DFT results

Compound; Space group; System; Method; Volume [Å³/atom]; lab value
magnesium telluride (MgTe); R3m; P = 2 GPa; GGA-PBEsol; 31.8; MgTe (P63mc) at ambient pressure: volume = 32.42 Å³/atom (diffraction)